Calculated properties

Q: What does DFT (PBEsol) give for rhombohedral BaTiO3 ((0001) in-plane biaxial strain of +1%)?
A: The volume is 13.0 Å³/atom.
When unstrained BaTiO3 (R3m) is measured, the volume is 12.83 Å³/atom (diffraction).

Task: estimate the DFT (PBEsol) result for a two-dimensional structure of ScSbTe3 (remark: doubtful).
Answer: ionization potential 4.49 eV

Task: estimate the PET-MAD-S 1.6 (machine-learned potential) result for orthorhombic Sc6InN7 (space group Immm) (shear strain of +6.75% between the [100] and [001] directions).
Answer: energy relative to the unstrained cell 21.39 meV/atom and shear stress 9.005 GPa

Q: What does DFT (PBEsol) give for Ni3O4 spinel (shear strain of +3.6% between the [001] and [110] directions)?
A: The density of states within about 0.4 eV of the Fermi level is 0.633 states/eV per atom, the energy relative to the unstrained cell is 2.445 meV/atom and the shear stress is 2.385 GPa.

Q: What does MACE-MPA-0 (machine-learned potential) give for tetragonal HfZrTi2O8 (space group I-4) ((001) in-plane biaxial strain of +2.4%)?
A: The volume is 11.3 Å³/atom.

Task: estimate the SevenNet-0 (machine-learned potential) result for orthorhombic Sn2GeSiO8 (space group Cmm2) ((010) in-plane biaxial strain of -3.6%).
Answer: energy relative to the unstrained cell 50.85 meV/atom and mean in-plane stress, positive in tension -22.97 GPa

Q: What does HSE06@PBE give for rhombohedral GaAl3O6 (space group R3) ((0001) in-plane biaxial strain of +0.75%)?
A: The calculated band gap is 6.88 eV.
Experiment gives GaAl3O6 (alloy, R-3c) a band gap of 7.88 eV (film, XPS energy-loss onset).

Q: What does MACE-MPA-0 (machine-learned potential) give for trigonal AuAlSe2 (space group P3m1)?
A: The formation energy is -0.35 eV/atom.

Q: What does DFT (PBE) give for hexagonal Mo2ZrN3 (space group P63/mmc)?
A: The density is 8.377 g/cm³, the mean distance to the nearest neighbour is 2.169 Å, the lattice constant a is 2.976 Å and the lattice constant c is 16.80 Å.

Task: estimate the hybrid DFT (HSE06) result for a sheet of MoTe2 (-1.2% biaxial strain in its plane).
Answer: calculated band gap 1.66 eV

Q: What does MACE-MPA-0 (machine-learned potential) give for YSc3Al2N6 (space group C2) (-2% biaxial strain in the (001) plane)?
A: The volume is 10.7 Å³/atom.

Task: estimate the PET-OMat-S (machine-learned potential) result for CdZn5S6 (space group P3m1) (+2% biaxial strain in the (0001) plane).
Answer: volume 21.7 Å³/atom

Task: estimate the PET-MAD-S 1.6 (machine-learned potential) result for ScGaN2 (space group C2/m) (+3% biaxial strain in the (001) plane, other dimensions held).
Answer: energy relative to the unstrained cell 28.66 meV/atom and mean in-plane stress, positive in tension 13.53 GPa

Task: estimate the DFT (PBEsol) result for monoclinic Ni3Sb2PBr (space group C2) (+2.25% axial strain in the [100] direction).
Answer: longest distance from Br to its first shell of neighbours 2.417 Å

Q: What does DFT (PBE) give for Nb2ZrO6 (space group Immm) (-2.25% biaxial strain in the (001) plane)?
A: The volume is 10.3 Å³/atom.

Task: estimate the GLLB-SC result for tetragonal Hf3ZrO8 (space group P-4m2) (remark: doubtful: the result may have an error that comes from the set-up or the analysis).
Answer: electron effective mass 1.24 m_e